According to r2SCANh, ferric selenite (Fe₂(SeO₃)₃) (#176) has a lattice parameter along the a axis of 7.918 Å and a c-axis lattice parameter of 7.340 Å. In experiments on it, a = 7.872, c = 7.326 Å (single crystal, single-crystal X-ray diffraction).

According to PBE0, hcp Hf (P63/mmc) has a lattice parameter along the a axis of 3.220 Å and a c-axis lattice parameter of 5.078 Å. Measurements on it find a = 3.206, c = 5.087 Å (hexagonal).

At the LAK level, K2O2 (Cmce) shows a lattice parameter along the a axis of 6.681 Å, a unit cell dimension b of 6.948 Å and a c-axis lattice parameter of 6.464 Å. When it is measured, a = 6.736, b = 7.001, c = 6.479 Å (diffraction, on the paper's own axes).

At the revPBE level, barium azide (Ba(N₃)₂) (#11) shows a lattice parameter along the a axis of 5.597 Å, a unit cell dimension b of 4.494 Å, a c-axis lattice parameter of 10.046 Å and an angle β between lattice vectors a and c of 98.73 deg. Experimentally, it has a = 5.448, b = 4.399, c = 9.613 Å (single crystal, single-crystal X-ray diffraction, on the paper's own axes).